DFT results

1. orthorhombic MoCoSi (space group Amm2), +1% strain applied along the [001] axis: WC density of states within about 0.4 eV of the Fermi level 0.685 states/eV per atom
2. hexagonal Nb4AlC3 (space group P63/mmc), +1.5% strain applied along the [1-100] axis: PBE density of states within about 0.4 eV of the Fermi level 0.287 states/eV per atom
3. trigonal NbSeTe (space group P3m1), +0.75% (0001) biaxial strain: optB86b-vdW (remark: doubtful) density of states within about 0.4 eV of the Fermi level 0.754 states/eV per atom
4. orthorhombic Ni3B (space group Pnma), at 3 GPa: LDA density of states within about 0.4 eV of the Fermi level 0.814 states/eV per atom
5. BaRuO3 (space group Cmmm), on the lattice of SrRuO3: PBEsol density of states within about 0.4 eV of the Fermi level 0.657 states/eV per atom, spin polarisation near the Fermi level 0.02 %, largest spin moment on one atom 0.561 μB
6. cubic CsW2O6 (space group Fd-3m), +2% equibiaxial strain in (001), other strain components zero: PBEsol (remark: doubtful) density of states within about 0.4 eV of the Fermi level 0.501 states/eV per atom
7. trigonal InAl5N3As3 (space group P3m1), at 8 GPa: r²SCAN+D3(BJ) density of states within about 0.4 eV of the Fermi level 0.232 states/eV per atom
8. tetragonal Mo3Ni2Si10 (space group I4/mmm): PBE density of states within about 0.4 eV of the Fermi level 0.394 states/eV per atom
9. orthorhombic HfWTi2O8 (space group Pmmm): PBE (remark: doubtful) density of states within about 0.4 eV of the Fermi level 0.409 states/eV per atom, spin polarisation near the Fermi level 36.57 %
10. trigonal TiW2NbCo8 (space group P3m1): vdW-DF-C09 density of states within about 0.4 eV of the Fermi level 1.472 states/eV per atom, largest spin moment on one atom 0.009 μB
11. rhombohedral Ag2Ni3SbO8 (space group R-3m): r2SCAN density of states within about 0.4 eV of the Fermi level 0.378 states/eV per atom, spin polarisation near the Fermi level 86.84 %, largest spin moment on one atom 1.088 μB
12. tetragonal BaCuIrAs2 (space group I-4m2): PBEsol density of states within about 0.4 eV of the Fermi level 0.653 states/eV per atom
13. trigonal Ti2Nb3CrN6 (space group P3m1), +1% strain applied along the [11-20] axis: PBEsol density of states within about 0.4 eV of the Fermi level 0.434 states/eV per atom, spin polarisation near the Fermi level -0.72 %, largest spin moment on one atom 2.186 μB, energy relative to the unstrained cell 1.148 meV/atom, uniaxial stress, positive in tension 3.746 GPa
14. orthorhombic AlB7N7P (space group Imm2): PBE+D3(BJ) (remark: doubtful) density of states within about 0.4 eV of the Fermi level 0.049 states/eV per atom
15. W8CoNiSi2 (space group P422), -4.5% biaxial strain in the (001) plane: PBEsol density of states within about 0.4 eV of the Fermi level 0.595 states/eV per atom, energy relative to the unstrained cell 114.8 meV/atom, mean in-plane stress, positive in tension -29.74 GPa
16. monoclinic ordered PtS0.25SeTe0.75 (space group Pm): LDA (remark: doubtful) density of states within about 0.4 eV of the Fermi level 0.309 states/eV per atom
17. tetragonal CuFeSe2 (space group P-42m): PBEsol density of states within about 0.4 eV of the Fermi level 0.397 states/eV per atom, largest spin moment on one atom 2.790 μB
18. GeFe2O4 (space group Fd-3m), spins ferromagnetic: PBEsol density of states within about 0.4 eV of the Fermi level 0.459 states/eV per atom, spin polarisation near the Fermi level -98.92 %, largest spin moment on one atom 3.560 μB [experimental value: GeFe2O4 (Fd-3m): ordered moment 4.05 μB (for Fe, the largest amplitude of a modulated moment, at 1.8 K, by neutron diffraction, on a powder)]
19. orthorhombic ordered Cu2Sb0.25As0.75 (space group Amm2): SCAN density of states within about 0.4 eV of the Fermi level 0.316 states/eV per atom
20. monoclinic ordered W0.75Mo0.25Si2 (space group P2/m), +0.8% strain applied along the [001] axis: PBEsol density of states within about 0.4 eV of the Fermi level 0.127 states/eV per atom, energy relative to the unstrained cell 1.246 meV/atom, uniaxial stress, positive in tension 3.710 GPa
21. rhombohedral CoPt3Si8 (space group R-3m): PBE density of states within about 0.4 eV of the Fermi level 0.188 states/eV per atom
22. orthorhombic AgCuAs2S2 (space group Pmn21), +1% (001) biaxial strain: LDA density of states within about 0.4 eV of the Fermi level 0.095 states/eV per atom
23. trigonal Ga2NSb (space group P3m1), keeping the Ga2NAs lattice: PBEsol density of states within about 0.4 eV of the Fermi level 0.260 states/eV per atom
24. trigonal ZrMoN2 (space group P3m1): AM05 density of states within about 0.4 eV of the Fermi level 0.394 states/eV per atom
25. Ta2CN (space group Imm2), Imm2 order with 62% unlike pairs: optB88-vdW density of states within about 0.4 eV of the Fermi level 0.501 states/eV per atom
26. orthorhombic MoReS2Te2 (space group Imm2), +2% equibiaxial strain in (001), other strain components zero: PBE (remark: doubtful) density of states within about 0.4 eV of the Fermi level 0.405 states/eV per atom
27. tetragonal Ba3HfNb2O9 (space group P4/mmm): PBE density of states within about 0.4 eV of the Fermi level 0.183 states/eV per atom
28. orthorhombic PtCu3Al8 (space group C222): LDA density of states within about 0.4 eV of the Fermi level 0.365 states/eV per atom
29. VTaNbO6 (space group C2/m): PBEsol density of states within about 0.4 eV of the Fermi level 0.396 states/eV per atom, spin polarisation near the Fermi level 45.44 %
30. monoclinic Pb5Si6 (space group C2/c), at 6 GPa: RPBE density of states within about 0.4 eV of the Fermi level 0.419 states/eV per atom
31. Co (space group Fm-3m), spins alternating (111) planes: WC density of states within about 0.4 eV of the Fermi level 2.105 states/eV per atom, largest spin moment on one atom 0.001 μB [experimental value: Co (cubic close-packed (fcc), nanocrystalline, Fm-3m): ordered moment 1.8 μB (film, 21.6 nm, for Co, 300 K, SQUID magnetometry)]
32. WMo2N3 (space group P63/mmc), -2.4% biaxial strain in the (0001) plane, other dimensions held: r2SCAN density of states within about 0.4 eV of the Fermi level 0.427 states/eV per atom